(221)-oriented A15 V3Ge surface; r2SCAN meta-GGA; surface energy γ 2.37 J m⁻²
Hf6InN (space group R-3, No. 148); r2SCAN meta-GGA; density 12.68 g cm⁻³; energy relative to competing phases 67 meV atom⁻¹; cohesive energy 6.22 eV per atom; DOS at EF 0.74 per eV per atom
Sr6BiAl(BO3)6 (space group R-3, No. 148); r2SCAN meta-GGA; density 4.68 g cm⁻³; energy relative to competing phases -11 meV atom⁻¹; cohesive energy 6.21 eV per atom
(112)-oriented Hf3Se surface (space group Cmcm, No. 63); r2SCAN meta-GGA; surface energy γ 1.62 J m⁻²
6H hexagonal perovskite Ba3Cr2MoO9; r2SCAN+U; net spin moment 0.00 μ_B/atom
GaAl7N8 (space group Cm); r2SCAN meta-GGA; bulk modulus K 209 GPa
MnGa2 (space group P4/mmm, No. 123); r2SCAN, harmonic; r2SCAN wavenumber of the lowest Γ-point optical phonon (negative when imaginary) 94 cm⁻¹; highest Γ-point phonon frequency without LO-TO splitting (r2SCAN) 229 cm⁻¹; lowest cell-doubling phonon frequency (r2SCAN, negative if imaginary) 45 cm⁻¹; max. imag. phonon freq. (r2SCAN, listed as negative, 0 if none) 0 cm⁻¹; max. phonon freq. (r2SCAN) 261 cm⁻¹; centre of gravity of the r²SCAN vibrational density of states 154 cm⁻¹
CaMn2Ge2 (space group I4/mmm, No. 139); r2SCAN meta-GGA; largest site-resolved magnetic moment 3.68 μ_B; magnetization 0.00 T; unsigned degree of spin polarisation at EF 0.00 %; magnetic energy difference ΔE = E_other − EFM (lowest-energy other order) -186 meV per magnetic atom [measured: ordered moment = 2.7 μB (for Mn, 2 K, neutron diffraction)]
Zn2SnS4 (space group I-42m, No. 121); G0W0@r2SCAN, before the exciton; computed G0W0 band gap without excitonic effects 3.27 eV
MgTi5Ga3 (space group P6_3/mcm, No. 193); r2SCAN meta-GGA; cell volume per atom 16.2 Å3/atom
Mn2Pd3 (space group Cmmm), (111) surface; r2SCAN meta-GGA; surface energy γ 1.78 J m⁻²
HfZrSb (space group Pnma), (101) surface; r2SCAN meta-GGA; WF 3.78 eV